Computed values

crystal	symmetry	system	functional	remark	result	experiment
GeScSbSe4	-	sheet, two layers, turned 180°, Se over Se	LDA	-	conduction band minimum below the vacuum level 5.1 eV	-
trigonal ordered KPbP0.5Sb0.5	P3m1	-	rSCAN	-	calculated VBM–CBM gap 0.4 eV	-
tetragonal CoCrMnRh	P4/nmm	(1+1) SL	PBEsol	-	volume 12 Å3/atom	-
anatase (O2Ti)	-	-	PBE	-	volume 12 Å3/atom	volume 11.36 Å³/atom (diffraction)
BiSbSe3	-	sheet, two layers, parallel, Se over a deeper Se	PBE+D3(BJ)	-	lattice parameter a 4.073 Å; mean nearest-neighbour distance 2.862 Å; z_max − z_min of the atomic positions 16.42 Å; interlayer separation d (center to center) 9.474 Å	-
InTe	-	sheet, two layers, turned 180°, Te over Te	HSE03	-	calculated E_g^dir 1.742 eV	-
Co2NiPtGe2Si2	Pmm2	1 + 1 superlattice	PBEsol	-	maximum local spin moment 0.449 Bohr magnetons	-
CdAg	P-6m2	1 + 1 superlattice	LDA	-	volume 17 Å3/atom	CdAg (Pm-3m): volume 18.46 Å³/atom (diffraction)
Cu2MnSnSe2S2	Fmm2	1 + 1 superlattice	PBE	-	magnetic moment per atom 0.6 μB per atom	-
Cd2SeTe	P-4m2	-	AM05	-	conduction-band effective mass 0.05 mₑ	-
orthorhombic ordered TaAs0.5P0.5	Imm2	-	PBEsol	-	formation energy from the elements -0.8 eV/atom	-
tetragonal CoLa2MnSi2	P-4m2	-	BLYP	doubtful: the average over energy may be far from the value at the Fermi level itself, and can even change the other way	average DOS within approximately ±0.4 eV of the Fermi level 0.837 states/eV per atom	-
orthorhombic ordered Sn0.5Ge0.5Se0.5Te0.5	Pmc2_1	-	PBEsol	doubtful	conduction-band effective mass 0.16 mₑ	-
orthorhombic GeSiSn	Pmna	(2+2) SL	PBE	-	average distance from Ge to its 4 nearest neighbors 2.546 Å	-
cubic CsSnBr3	Pm-3m	-	PBE+D3(BJ)	-	conduction-band effective mass 0.10 mₑ	-
hexagonal STeW	P6_3mc	-	PBE+D3(BJ)	-	volume 20 Å3/atom	-